Relaxed structures from a DFT study of Ag on Si's site in SiC (F-43m)

They can include metastable forms and reference structures, such as a clean host or a free molecule. Learned potentials proposed many of the starting structures, and made any amorphous part.

A periodic cell (AgC36Si35, charge +1), relaxed in HSE06:
72
Lattice="0 -4.3567 8.7134 8.7134 0 4.3567 -4.3567 8.7134 0" pbc="T T T"
C -1.09 3.276 1.094
C 1.25 1.243 1.203
Si 2.215 -0.018 2.196
Si -0.011 2.207 2.194
Si -2.18 4.356 2.189
Si 0 6.524 2.181
C 1.09 -1.089 3.26
C -1.087 1.091 3.254
C 3.283 1.098 3.28
C 1.098 3.282 3.277
C -1.094 5.445 3.271
C 3.258 5.447 3.269
C 1.079 7.621 3.269
Si 0.006 0.01 4.346
Si 2.135 6.497 4.339
Si 4.359 0 4.366
Si 2.181 2.185 4.36
Si 6.495 2.225 4.38
Si -0.005 4.351 4.353
Si 4.344 4.369 4.362
Si -2.176 6.536 4.36
C 3.268 -1.089 5.445
C 1.096 1.089 5.438
C -1.075 3.25 5.427
C 3.265 3.275 5.447
C 1.068 5.425 5.449
C 5.437 1.099 5.45
C -3.271 5.443 5.451
C 5.449 5.439 5.451
C 3.113 7.473 5.566
Si 0.017 -2.146 6.516
Si 2.184 0.007 6.53
Si 0.008 2.169 6.532
Si 4.346 2.189 6.54
Si -2.149 4.364 6.51
Si 2.171 4.35 6.537
Si 0.002 6.536 6.528
Si 6.504 0.017 6.552
Si 4.371 6.505 6.556
C -3.112 3.117 7.512
C 1.104 -1.088 7.62
C 5.426 -1.095 7.636
C -1.061 1.06 7.621
C 3.267 1.093 7.624
C 1.087 3.259 7.626
C 5.442 3.267 7.628
C -1.081 5.443 7.616
C 3.261 5.43 7.638
Ag 0.001 -4.35 8.714
Si 6.533 -2.178 8.712
Si 2.225 -2.145 8.687
Si 0.017 -0.011 8.717
Si 4.356 0.01 8.71
Si -2.137 2.132 8.733
Si 2.175 2.173 8.714
Si 6.534 2.181 8.707
Si -0.002 4.348 8.704
Si 4.356 4.349 8.723
C 5.43 -3.262 9.79
C 3.289 -1.066 9.807
C 7.621 -1.073 9.782
C 1.092 1.084 9.806
C 5.453 1.09 9.795
C -1.081 3.257 9.802
C 3.265 3.264 9.812
Si 4.359 -2.169 10.894
Si 2.181 0 10.891
Si 6.538 0.004 10.89
Si 4.338 2.151 10.878
Si 2.147 4.34 10.877
C 7.47 -3.109 11.864
C 5.425 -1.059 11.979

A periodic cell (AgC36Si35, charge +1), relaxed in DD-RSH-CAM:
72
Lattice="0 -4.3567 8.7134 8.7134 0 4.3567 -4.3567 8.7134 0" pbc="T T T"
C -1.09 3.275 1.093
C 1.259 1.251 1.213
Si 2.216 -0.018 2.198
Si -0.011 2.208 2.195
Si -2.18 4.356 2.189
Si 0 6.524 2.181
C 1.09 -1.089 3.26
C -1.087 1.092 3.254
C 3.285 1.099 3.282
C 1.099 3.284 3.278
C -1.094 5.445 3.271
C 3.258 5.448 3.269
C 1.079 7.621 3.269
Si 0.006 0.01 4.346
Si 2.134 6.497 4.339
Si 4.36 0 4.367
Si 2.182 2.185 4.361
Si 6.495 2.225 4.38
Si -0.005 4.351 4.353
Si 4.343 4.37 4.362
Si -2.176 6.536 4.36
C 3.269 -1.089 5.445
C 1.096 1.088 5.438
C -1.074 3.249 5.425
C 3.265 3.276 5.448
C 1.067 5.425 5.449
C 5.437 1.099 5.451
C -3.271 5.442 5.45
C 5.449 5.439 5.451
C 3.105 7.466 5.575
Si 0.017 -2.145 6.514
Si 2.185 0.007 6.529
Si 0.008 2.169 6.531
Si 4.346 2.189 6.54
Si -2.148 4.364 6.508
Si 2.171 4.35 6.538
Si 0.001 6.536 6.529
Si 6.503 0.017 6.553
Si 4.371 6.505 6.557
C -3.104 3.109 7.502
C 1.104 -1.089 7.62
C 5.425 -1.096 7.637
C -1.06 1.059 7.621
C 3.267 1.093 7.624
C 1.087 3.259 7.626
C 5.442 3.267 7.628
C -1.082 5.443 7.616
C 3.26 5.429 7.639
Ag 0.002 -4.349 8.714
Si 6.533 -2.178 8.712
Si 2.226 -2.145 8.687
Si 0.018 -0.012 8.716
Si 4.356 0.011 8.71
Si -2.136 2.131 8.733
Si 2.175 2.173 8.714
Si 6.534 2.181 8.707
Si -0.003 4.348 8.704
Si 4.355 4.348 8.723
C 5.428 -3.262 9.789
C 3.289 -1.066 9.808
C 7.621 -1.073 9.781
C 1.091 1.084 9.806
C 5.454 1.09 9.794
C -1.081 3.257 9.802
C 3.264 3.264 9.812
Si 4.36 -2.169 10.894
Si 2.182 0.001 10.891
Si 6.538 0.004 10.89
Si 4.337 2.15 10.876
Si 2.145 4.34 10.875
C 7.46 -3.101 11.854
C 5.424 -1.057 11.979

A periodic cell (AgC36Si35, charge +1, net moment 4 μB), relaxed in HSE06 with forces of up to 0.24 eV/Å left:
72
Lattice="0 -4.3567 8.7134 8.7134 0 4.3567 -4.3567 8.7134 0" pbc="T T T"
C -1.085 3.27 1.091
C 1.243 1.234 1.235
Si 2.213 -0.003 2.207
Si 0.002 2.2 2.199
Si -2.177 4.353 2.18
Si 0.001 6.527 2.175
C 1.098 -1.085 3.27
C -1.085 1.1 3.259
C 3.297 1.097 3.294
C 1.1 3.292 3.281
C -1.085 5.448 3.266
C 3.257 5.444 3.272
C 1.086 7.626 3.264
Si 0.004 0.008 4.34
Si 2.157 6.51 4.346
Si 4.373 -0.001 4.367
Si 2.19 2.182 4.359
Si 6.511 2.203 4.362
Si 0.003 4.351 4.353
Si 4.349 4.372 4.36
Si -2.171 6.53 4.354
C 3.271 -1.084 5.445
C 1.096 1.096 5.439
C -1.07 3.262 5.422
C -3.263 5.448 5.441
C 1.074 5.437 5.449
C 5.451 1.097 5.457
C 3.268 3.282 5.451
C 5.45 5.449 5.453
C 3.125 7.479 5.589
Si 0.005 -2.157 6.505
Si 2.182 -0.001 6.53
Si 0.002 2.166 6.531
Si 4.357 2.183 6.538
Si -2.158 4.351 6.508
Si 2.176 4.354 6.543
Si -0.002 6.53 6.532
Si 6.516 0.001 6.557
Si 4.364 6.51 6.564
C -3.124 3.119 7.481
C 1.097 -1.09 7.616
C 5.423 -1.091 7.635
C -1.068 1.069 7.621
C 3.264 1.1 7.619
C 1.081 3.27 7.621
C 5.451 3.271 7.631
C -1.098 5.449 7.611
C 3.267 5.428 7.65
Ag 0.004 -4.353 8.712
Si 2.204 -2.16 8.705
Si 6.527 -2.18 8.71
Si 0.01 -0.017 8.712
Si 4.353 0 8.706
Si -2.152 2.149 8.722
Si 2.172 2.173 8.709
Si 6.537 2.17 8.71
Si 4.355 4.341 8.726
Si -0.015 4.356 8.7
C 5.417 -3.26 9.78
C 3.281 -1.062 9.803
C 7.627 -1.066 9.775
C 1.088 1.089 9.799
C 5.447 1.08 9.783
C -1.085 3.271 9.802
C 3.26 3.261 9.805
Si 4.356 -2.172 10.894
Si 2.184 0.003 10.892
Si 6.536 -0.001 10.882
Si 4.345 2.147 10.873
Si 2.148 4.354 10.865
C 7.476 -3.12 11.833
C 5.43 -1.058 11.981

A periodic cell (AgC36Si35, charge +1, net moment 4 μB), relaxed in DD-RSH-CAM with forces of up to 0.24 eV/Å left:
72
Lattice="0 -4.3567 8.7134 8.7134 0 4.3567 -4.3567 8.7134 0" pbc="T T T"
C -1.085 3.27 1.091
C 1.25 1.24 1.242
Si 2.214 -0.003 2.208
Si 0.003 2.201 2.2
Si -2.177 4.352 2.18
Si 0.001 6.527 2.175
C 1.098 -1.085 3.269
C -1.084 1.1 3.258
C 3.298 1.097 3.295
C 1.101 3.294 3.281
C -1.085 5.448 3.266
C 3.257 5.444 3.273
C 1.087 7.626 3.265
Si 0.004 0.009 4.339
Si 2.156 6.51 4.346
Si 4.373 -0.001 4.368
Si 2.19 2.182 4.36
Si 6.51 2.204 4.362
Si 0.003 4.351 4.353
Si 4.348 4.372 4.36
Si -2.171 6.53 4.354
C 3.271 -1.084 5.445
C 1.096 1.096 5.439
C -1.069 3.262 5.421
C -3.264 5.448 5.441
C 1.074 5.436 5.449
C 5.451 1.097 5.457
C 3.268 3.282 5.451
C 5.45 5.449 5.453
C 3.119 7.473 5.596
Si 0.005 -2.156 6.504
Si 2.182 -0.001 6.53
Si 0.002 2.166 6.531
Si 4.357 2.183 6.538
Si -2.158 4.351 6.507
Si 2.176 4.354 6.543
Si -0.002 6.53 6.532
Si 6.515 0.001 6.557
Si 4.364 6.509 6.565
C -3.118 3.112 7.475
C 1.097 -1.09 7.616
C 5.422 -1.091 7.635
C -1.068 1.069 7.621
C 3.264 1.1 7.619
C 1.08 3.27 7.621
C 5.451 3.271 7.631
C -1.099 5.449 7.611
C 3.267 5.428 7.651
Ag 0.004 -4.353 8.713
Si 2.205 -2.159 8.705
Si 6.527 -2.18 8.709
Si 0.01 -0.018 8.712
Si 4.353 0 8.706
Si -2.151 2.149 8.722
Si 2.172 2.173 8.709
Si 6.537 2.17 8.709
Si 4.355 4.341 8.727
Si -0.015 4.357 8.699
C 5.416 -3.26 9.779
C 3.282 -1.061 9.803
C 7.627 -1.065 9.774
C 1.088 1.09 9.799
C 5.447 1.079 9.782
C -1.086 3.271 9.801
C 3.26 3.26 9.806
Si 4.356 -2.172 10.894
Si 2.184 0.003 10.892
Si 6.536 -0.001 10.882
Si 4.345 2.146 10.872
Si 2.147 4.354 10.865
C 7.469 -3.113 11.826
C 5.429 -1.057 11.981
